DFT results

At the r²SCAN level, LuPtC2 [#129] shows a density of 12.71 g/cm³, a nearest-neighbor distance averaged over all atoms of 1.820 angstrom, a unit cell dimension a of 3.688 angstrom, a lattice constant c of 7.571 angstrom and an average nearest-neighbor distance at the 4-coordinate Pt site of 2.296 angstrom.

At the PBEsol level, Cu4Zn5 [#139] ((001) biaxial strain, ε_∥ = +2%, ε_⊥ = 0) shows a near-Fermi-level density of states (DOS, window half-width ≈ 0.2 eV) of 0.219 states/eV per atom and a mean in-plane normal stress in the tension-positive convention of 4.659 GPa.

At the PBEsol level, TaWO5 [C2/c] shows an E_f of -2.35 eV atom⁻¹.

According to rVV10, C2H8FN4O4P [#9] (uniaxially strained by -0.5% along [001]) has an average volume per atom of 9.3 Å³/atom. Measurements on unstrained C2H8FN4O4P (Cc) find a volume of 9.40 Å³/atom (120 K, diffraction).

According to TM, Co3Pd5 [#123] (+1.5% (001) biaxial strain) has a calculated band gap of 0.00 eV.

According to PBEsol, Ta3W3Mo2 [#71] has an average volume per atom of 16.2 Å³/atom.

At the r2SCAN+D3(BJ) level, RbLiSe [#129] (under uniaxial strain of +2.4% in the [100] direction, other dimensions fixed) shows a calculated direct band gap of 3.039 eV.

At the r2SCAN+D3(BJ) level, SnPt3S4Se4 [#156] (at a pressure of 1 GPa) shows a relative volume change of -3.355 %.